Simulation summary

Q: What does MACE-MPA-0 (machine-learned potential) give for Mg4SnSiO8 in P3m1 (+1% uniaxial strain along [0001])?
A: The E_strained − E_unstrained is 0.890 meV/atom and the uniaxial stress σ (positive in tension) is 2.438 GPa.

Task: estimate the PBE result for ZrTaSi2 in Pmmm (at 12 GPa).
Answer: density of electronic states g(E) within roughly 0.2 eV on either side of the Fermi level 0.525 states/eV per atom

Q: What does r2SCAN+rVV10 give for Bi5Sb3Se12 in Pm, #6 (+3.6% shear strain between [100] and [010])?
A: The calculated minimum vertical band gap is 1.158 eV.

Task: estimate the rVV10 result for SiSnTe in P4/nmm, #129 (+0.8% biaxial strain in the (001) plane) (remark: doubtful).
Answer: E_strained − E_unstrained 0.830 meV/atom

Task: estimate the r2SCAN result for Cu3ScSe3 in R-3, #148 (at 10 GPa).
Answer: average electron effective mass 0.84 m_0

Task: estimate the PBEsol result for a sheet of WMoSe4 (+0.75% uniaxial strain along a shortest lattice vector) (remark: doubtful: the k-points may have missed a band edge, or a crossing of bands).
Answer: valence band maximum below the vacuum level 5.27 eV

Q: What does SevenNet-l3i5 (machine-learned potential) give for Br3LiNb in P63/mmc, #194 (remark: doubtful: it relaxed to a cell whose proportions differ from the given one's by over 8%)?
A: The volume is 35.2 A^3/atom.

Task: estimate the PET-OMAD-S (machine-learned potential) result for TaNbVC2 in R3m.
Answer: enthalpy of formation -0.57 eV atom⁻¹

Task: estimate the r2SCAN result for O4TiZr in Pmma, #51.
Answer: calculated minimum vertical band gap 2.779 eV
Experiment gives O4TiZr (alloy, Pbcn) a band gap of 3.65 eV (diffuse reflectance at room temperature).

Task: estimate the LDA result for a nanosheet of Te2V (on the lattice of MoTe2).
Answer: E_vac − EF 5.22 eV

Q: What does PET-OMat-S (machine-learned potential) give for PtNiSi2 in Pmc21 (-2.25% biaxial strain in the (001) plane)?
A: The E_strained − E_unstrained is 10.51 meV/atom and the mean in-plane normal stress in the tension-positive convention is -5.575 GPa.

Q: What does MACE-MPA-0 (machine-learned potential) give for cubic CeO2?
A: The enthalpy of formation is -3.62 eV atom⁻¹.
Experimentally, CeO2 (Fm-3m) has a formation enthalpy of -1088.7 kJ/mol (cerianite, 298.15 K).

Task: estimate the MACE-MPA-0 (machine-learned potential) result for BC8 Sn.
Answer: volume 32.7 A^3/atom
In experiments on Sn (I41/amd), the volume is 27.06 Å³/atom (298 K, diffraction).

Q: What does HSE06@PBE give for Ga3InSe4 in P3m1, #156?
A: The calculated bandgap is 1.23 eV.

Task: estimate the PBE result for MnNaO2 in P-1, #2.
Answer: cell parameter a 2.852 Å, cell length b 3.264 Å, lattice parameter c 5.576 Å, ρ 4.054 g cm⁻³ and average nearest-neighbor distance ⟨dNN⟩ 2.030 Å
In experiments on MnNaO2 (β, Pmmn), the density is 4.2 g/cm³.

Task: estimate the PW91 result for NbOS5TaTl2 in Pmmm, #47 (at 3 GPa).
Answer: calculated bandgap 0.00 eV

Task: estimate the PBEsol result for Ge3SiSn4 in Cm, #8 (-1.5% biaxial strain in the (001) plane).
Answer: longest Si bond length in the first coordination shell 2.584 Å and εzz (z normal to the (001) plane) 1.167 %

Task: estimate the PBEsol result for xenotime-type O4PSc (-0.75% uniaxial strain along [110]).
Answer: lowest zone-center optical phonon frequency (negative if imaginary) 118.4 1/cm, direction-averaged optical dielectric constant 3.844 and zero-frequency electronic refractive index (directional average) 1.960

Q: What does LDA give for rhombohedral GeI3Rb in R3m, #160?
A: The directionally averaged hole effective mass (harmonic mean) is 0.065 m_0.

Task: estimate the PBEsol result for Li7O6Ta in R3, #146 (+1% biaxial strain in the (0001) plane) (remark: doubtful: the differences between the cells may be largely numerical noise or rounding).
Answer: average electron effective mass 2.40 m_0

Task: estimate the PBE result for Hg5Se2Te3 in I-4m2, #119.
Answer: enthalpy of formation -0.16 eV atom⁻¹

Q: What does PBEsol give for Mo3N4V in P2/m, #10?
A: The volume is 9.5 A^3/atom.

Task: estimate the TPSS result for KNiPS4 in P42/mnm (+1% biaxial strain in the (001) plane) (remark: doubtful).
Answer: directionally averaged hole effective mass (harmonic mean) 4.635 m_0

Q: What does PBE+D3(BJ) give for Al8As3P5 in Pm, #6?
A: The enthalpy of formation is -0.52 eV atom⁻¹.

Q: What does PBEsol give for LiHg3O2 in R-3m?
A: The density of electronic states g(E) within roughly 0.2 eV on either side of the Fermi level is 0.240 states/eV per atom.

Task: estimate the PBEsol result for MoS3 in Imma, #74.
Answer: calculated bandgap 0.00 eV

Task: estimate the SevenNet-l3i5 (machine-learned potential) result for Fe3Mn in Cmmm, #65.
Answer: volume 10.8 A^3/atom

Q: What does BLYP give for AuSbSn8 in C222, #21 (remark: doubtful: it relaxed to a cell whose proportions differ from the given one's by over 8%)?
A: The enthalpy of formation is 0.14 eV atom⁻¹.

Task: estimate the PET-MAD-S 1.6+D3(BJ) (machine-learned potential) result for S5Se3Sn4 in Cm, #8 (+1.5% biaxial strain in the (001) plane).
Answer: volume 24.5 A^3/atom

Task: estimate the PW91 result for NbO6Pb2Zr in P4/mmm, #123.
Answer: density of electronic states g(E) within roughly 0.2 eV on either side of the Fermi level 0.328 states/eV per atom

Task: estimate the PBE result for monoclinic CoGe (+3% shear strain between [010] and [100]).
Answer: density of electronic states g(E) within roughly 0.2 eV on either side of the Fermi level 0.593 states/eV per atom, E_strained − E_unstrained 3.648 meV/atom and tangential stress 2.866 GPa

Q: What does rev-vdW-DF2 give for Al2AsB2N3 in P3m1, #156?
A: The volume is 10.5 A^3/atom.